Compound  Space group  System  Method  Remark  Result
inverse perovskite Sr3GeO  Pnma  -  HSE06  -  calculated direct band gap 0.73 eV
ScGeSe3  P-31m  neutral selenium vacancy defect  r2SCAN+rVV10  -  vacancy-induced change in total magnetic moment 0.00 μ_B
WO(PO4)F  P-1  -  HSE06+D3  -  volume per atom 12.9 Å3/atom
Li2Ba4Si4O12Te (1 0 1) surface  I-42m  -  r²SCAN  may be polar  surface formation energy 0.98 J/m²
Cs2YBiS4  P2/c  -  the study of doping limits (r2SCAN+rVV10, against HSE06's band edges)  -  p-type dopability limit above the valence band edge 0.14 eV; n-type doping limit (E_CBM − EF) 1.07 eV; max(n-type doping limit below CBM, p-type doping limit above VBM) 1.07 eV
Rb2AgTbCl6  P2_1/c  no spin  r2SCAN+rVV10  -  volume per atom 28.7 Å3/atom
wadeite-type Tl2TiSi3O9  -  -  r2SCAN+rVV10  -  calculated band-gap energy 3.28 eV
Ca2Hf3O8  C2/m  -  PBEsol ΔSCF, scaled to measurement  -  estimated lowest 4f→5d absorption energy of Ce³⁺ 3.86 eV
ordered BeTe0.25Se0.75  P3m1  -  HSE06 with spin-orbit coupling  -  calculated band-gap energy 2.03 eV
GdBi7In8S24  Cm  -  HSEsol  -  formation enthalpy -0.64 eV per atom
Li4ScHf2N5  P2_1/m  -  HSE06  -  calculated band-gap energy 2.42 eV
TiGaGe  P4/nmm  -  r²SCAN  the magnetic order is undecided  net spin moment 0.09 μB per atom